Calculated properties

formula; symmetry; system; theory; remark; result; experiment
Hf4S7Se; Cm, monoclinic; -; r²SCAN+D3(BJ); -; average volume per atom 22.8 Å^3/atom; -
ZrS3; P21/m, monoclinic; -; rev-vdW-DF2; -; "mh* (harmonic average over directions) 0.680 m₀; Voigt–Reuss–Hill shear modulus 24.69 GPa; polycrystalline Young's modulus (Hill) 61.87 GPa; ν (Hill average) 0.253"; hole mass = 0.87 m_e (along b, nano-ARPES)
Cd6SSe3Te2; Pm, monoclinic; neutral Cd-site vacancy (site 5 of 6), 24-site supercell, all Δμ = 0 relative to the elemental phases; r2SCAN; -; defect formation enthalpy ΔHf 3.44 eV; -
TiAl3; I4/mmm, tetragonal; -; OFR2; -; DOS within ~0.4 eV of EF 0.377 states/eV per atom; -
Nb4AlC2P; P-6m2, hexagonal; Al-site Si, site fraction 1/4; LDA; doubtful: it includes the strain energy of another functional's geometry; energy of substitution -0.09 eV; -
Y4Ga2N; I4/mmm, tetragonal; (001) face, 22.3 Å thick film; r²SCAN+D3(BJ)+SOC; -; work function 2.82 eV; -
CsRb2Ag3Bi2; R-3m; -; DD-RSH-CAM; -; theoretical energy gap 1.55 eV; -
MnCo5; P4/mmm, tetragonal; (110) face, 3.4 Å thick film; HSE06; doubtful: it includes the strain energy of another functional's geometry; γ_surf 1.45 J m-2; -
Nb6Ta4MoTi; Imm2, orthorhombic; -; r2SCAN; -; average volume per atom 17.7 Å^3/atom; -
Be3N2; P63/mmc, hexagonal; (10-10) face, 9.8 Å thick film; r²SCAN+D3(BJ)-ATM; -; γ_surf 2.10 J m-2; -
Pd7AlGe2; I4/mmm; (100) surface, 8.0 Å film; optPBE-vdW; -; theoretical energy gap 0.00 eV; -
Y8PtSe3S4; R-3m, rhombohedral; -; r2SCAN; -; DOS within ~0.4 eV of EF 0.459 states/eV per atom; -